Calculated properties

In experiments on CuAlSe2 (I-42d), the volume is 21.54 Å³/atom (diffraction). With PBEsol+D3(BJ), we obtain for CuAlSe2 (R3m) a V/N of 20.8 A^3/atom.